Simulation summary

* MgCuO2 (P-6m2): DFT-r2SCAN density of states within about 0.2 eV of the Fermi level 0.449 states/eV per atom, mean Fermi velocity 2.936 10⁵ m/s
* orthorhombic Ta$_2$O$_5$ (Cmmm), +0.5% (100) biaxial strain: PBE+rVV10L theoretical smallest direct gap 2.809 eV [experiment: unstrained Ta2O5 (Amm2): band gap = 4.0 eV (powder, diffuse reflectance)]
* tetragonal Na$_2$LaBiSb (P4/nmm): PET-OMat-S (machine-learned potential) elastic constant C11 43.23 GPa, elastic constant C12 18.46 GPa, elastic constant C13 18.89 GPa, elastic constant C33 51.03 GPa, elastic constant C44 -60.03 GPa
* rhombohedral MgZnSi$_2$O$_6$ (R3): PBE+D3(BJ) hole mass (harmonic mean over directions) 2.224 m_e
* cubic CaF$_2$, +1% (001) biaxial strain: GW (G0W0 from PBE) theoretical smallest direct gap 10.73 eV [experiment: unstrained CaF2 (Fm-3m): smallest direct gap = 12.1 eV (far-UV reflectance)]
* orthorhombic ordered NaCl$_{0.6}$Br$_{0.4}$ (Immm): PET-OMat-S (machine-learned potential) lowest optical phonon at the zone centre (negative if imaginary) 60.66 cm⁻¹
* orthorhombic Ti$_3$VSi$_4$ (Pmmm): DFT-PBE density of states within about 0.2 eV of the Fermi level 0.647 states/eV per atom
* rhombohedral ordered Ge$_{0.5}$Si$_{0.5}$C (R3m): BLYP lowest optical phonon at the zone centre (negative if imaginary) 210.2 cm⁻¹
* tetragonal Al$_3$As$_2$Sb (I$\bar{4}$m2): DFT-r2SCAN (remark: doubtful) electron effective mass 0.16 m_e
* orthorhombic TaNbO$_5$ (Pmm2), uniaxial strain ∥ [001]: +1%: SevenNet-0+D3(BJ) (machine-learned potential) (remark: doubtful) volume 12.8 Å³/atom
* monoclinic HfO$_2$, under biaxial strain of +3% in the (001) plane, other dimensions fixed: DFT-PBEsol (remark: doubtful) hole mass (harmonic mean over directions) 2.292 m_e, energy relative to the unstrained cell 32.05 meV/atom
* trigonal Sn$_6$S (P$\bar{3}$1c), +1% (0001) biaxial strain: rev-vdW-DF2 volume 26.6 Å³/atom
* orthorhombic HfSi (Cmmm): DFT-PBE lowest optical phonon at the zone centre (negative if imaginary) 80.48 cm⁻¹
* rhombohedral TiCr$_3$O$_6$ (R3), uniaxial strain ∥ [1$\bar{1}$00]: +1%: DFT-PBEsol density of states within about 0.2 eV of the Fermi level 0.374 states/eV per atom, spin polarisation near the Fermi level -99.73 %, largest spin moment on one atom 2.171 μB, energy relative to the unstrained cell 0.458 meV/atom, uniaxial stress, positive in tension 1.747 GPa
* orthorhombic SbGaS$_2$Te (Imm2): r2SCAN+rVV10 (remark: doubtful: the gap is so narrow that the bands may be crossed or inverted) theoretical smallest direct gap 0.181 eV
* A15 Mo$_3$Ge: DFT-PBE density of states within about 0.2 eV of the Fermi level 0.466 states/eV per atom, shear modulus (Hill average) 118.6 GPa, Young's modulus (Hill average) 304.9 GPa, elastic constant C11 431.1 GPa, elastic constant C12 139.6 GPa, elastic constant C44 103.3 GPa
* tetragonal CsMn$_2$P$_2$ (I4/mmm): DFT-r2SCAN (remark: doubtful: the run may have ended in a false, metastable or unconverged electronic or spin state) magnetic moment 0.87 μB/atom
* WP (F-43m): DFT-PBE density of states within about 0.2 eV of the Fermi level 1.412 states/eV per atom, mean Fermi velocity 3.394 10⁵ m/s, energy relative to the WC type structure 996.9 meV/atom
* scrutinyite-type SnO$_2$: DFT-PBEsol (remark: without LO-TO splitting) highest zone-center phonon 713 cm-1 [experiment: SnO2 (rutile, P42/mnm): highest zone-centre phonon = 782 cm⁻¹ (single crystal, B2g, Raman active)]
* Hf2TiSiO8 (I-4m2): DFT-HSE06 theoretical smallest direct gap 5.431 eV
* orthorhombic In$_3$Al$_3$AsSb$_5$ (Pmm2): DFT-r2SCAN longest distance from Sb to its first shell of neighbours 2.808 Å
* CaCdSSe (Pmm2): revPBE electron effective mass 0.24 m_e
* HgZnS2 (Cm), +1.5% biaxial strain in the (010) plane: GLLB-SC theoretical smallest direct gap 1.192 eV
* rhombohedral Li$_2$NbBiO$_6$ (R3): DFT-PBEsol volume 12.8 Å³/atom